Task: estimate the DFT-HSE06 result for thortveitite-type magnesium pyroarsenate.
Answer: theoretical band gap 5.6 eV

Q: What does DFT-r2SCAN give for Mo2CuBe3 (space group P63/mmc)?
A: The theoretical band gap is 0.0 eV.

Task: estimate the DFT-HSE06 result for K5Nb4SbO15 (space group Cm).
Answer: theoretical band gap 3.5 eV

Task: estimate the DD-RSH-CAM with spin-orbit coupling result for AgGaTeSe (space group Cc).
Answer: theoretical band gap 1.5 eV

Q: What does DFT-HSE06 give for CaMgBr4 (calcium magnesium bromide) (space group P2/m)?
A: The theoretical band gap is 5.2 eV.

Q: What does r²SCAN+rVV10 give for germania (space group I4/mcm)?
A: The theoretical band gap is 3.3 eV.
In experiments on GeO2 (rutile, P42/mnm), the band gap is 4.68 eV (10 K, optical absorption).

Q: What does DFT-HSE06 give for Cs2PtI4 (cesium platinum iodide) (space group P4_2/mnm)?
A: The theoretical band gap is 2.4 eV.

Q: What does DFT-HSE06 give for KGeAs (space group R3m)?
A: The theoretical band gap is 1.0 eV.